## HfZrPtS6, Hf(Pt)⁰ defect in a sheet, periodic cell with 36 atoms
GGA-PBE results
height between the outermost atoms: 2.944 Å
mean outward shift of the defect site's first shell of neighbours: 0.098 Å
largest shift of a host atom: 0.109 Å

## HfZr3O8 (Amm2), V(O)⁰ defect (site 2 of 6), pure-element reservoirs, 24-atom supercell
GGA-PBE results
remark: doubtful: it includes the strain energy of another functional's geometry
formation energy: 5.77 eV

## HT-clinoenstatite MgSiO3, (0 0 1) surface plane, 4.9 Å slab
GGA-PBEsol results
electron affinity: 2.42 eV

## MgPb (Pmma), (0 0 1) surface plane, 16.0 Å slab
DFT-LDA results
density of states within about 0.2 eV of the Fermi level: 0.472 states/eV per atom

## NiSi2 (Fm-3m), Ni(Si)⁰ defect, 24-atom supercell, Ni-rich conditions
MACE-MPA-0 (machine-learned potential) results
formation energy: -0.99 eV

## SrGaGeH (P3m1)
HSE06@PBE results
theoretical band gap: 0.99 eV

## TiSn2S4Se2 (P3m1), V(Se)⁰ defect (next to 3 Ti), periodic cell with 36 atoms
DFT-LDA results
remark: doubtful: the moment doesn't fit the electron count, so bands are partly filled on this k-mesh
net spin moment of the cell: 1.875 μB
largest spin moment on one atom: 0.636 μB

## InGaScAlO6 (Cm)
MACE-MPA-0 (machine-learned potential) results
volume: 11.8 Å³ per atom

## WMoReS6 (Cm)
r2SCAN+D3(BJ) results
mean spacing of the layers: 6.109 Å

## Y2TaNbO8 (C2), V(Y)⁰ defect (site 2 of 2), periodic cell with 24 atoms
TPSS results
remark: doubtful: the moment doesn't fit the electron count, so bands are partly filled on this k-mesh
net spin moment of the cell: 1.826 μB
largest spin moment on one atom: 0.469 μB

## GeC7 (P-43m)
AM05 results
volume: 7.1 Å³ per atom

## GaAl2PAs2 (P3m1), Al(Ga)⁰ defect, periodic cell with 24 atoms
GGA-PBE results
theoretical widest gap near the Fermi level: 1.343 eV
theoretical gap between filled and empty levels: 1.343 eV

## SnSi7C8 (R3m)
GFN1-xTB (tight binding) results
theoretical widest gap near the Fermi level: 1.915 eV
theoretical gap between filled and empty levels: 1.915 eV

## Al4P3As (Pm), Al(P)⁰ defect (site 1 of 3), pure-element reservoirs, 32-atom supercell
r²SCAN results
formation energy: 4.67 eV

## YNbO4 (P2/c), (001) surface, 7.9 Å film
GGA-PBE results
ionization energy: 6.93 eV

## Ta4NbVC2N4 (P3m1)
MACE-MPA-0 (machine-learned potential) results
volume: 10.7 Å³ per atom

## Ta5NbC2N (P1)
GGA-PBE results
theoretical band gap: 0.00 eV

## chalcopyrite AgGaSe2 (I-42d), (1 1 0) surface plane, 4.3 Å slab
GLLB-SC results
theoretical band gap: 3.90 eV
experimental value: bulk AgGaSe2 (I-42d): band gap = 1.8 eV (powder, optical band gap)

## sulvanite Cu3NbS4 (P-43m), Ir substituting for Nb, 1 in 4
GGA-PBEsol results
substitution energy: 4.89 eV

## TiPtSe2Te2 (Pm), S(Se) defect (next to 1 Pt and 2 Ti), 1/8 substitution
rev-vdW-DF2 results
density of states within about 0.4 eV of the Fermi level: 0.339 states/eV per atom

## Mg5Zn3O8 (P-1)
GGA-PBE results
lattice constant a: 3.030 Å
lattice constant b: 6.764 Å
lattice constant c: 8.016 Å

## Si2CGe (P3m1), P(Ge) defect, 1/9 substitution
GGA-PBEsol results
density of states within about 0.4 eV of the Fermi level: 0.246 states/eV per atom

## CrVS4 (P-6m2)
DFT-LDA results
density of states within about 0.4 eV of the Fermi level: 0.414 states/eV per atom
largest spin moment on one atom: 0.003 μB

## Ge2Si (C2/m), neutral Ge vacancy (next to 3 Ge and 1 Si), under +0.5% of biaxial strain in the (001) plane ({311} on the underlying cubic axes), 36-atom cell
GGA-PBEsol results
remark: doubtful
net spin moment of the cell: 0.250 μB
largest spin moment on one atom: 0.032 μB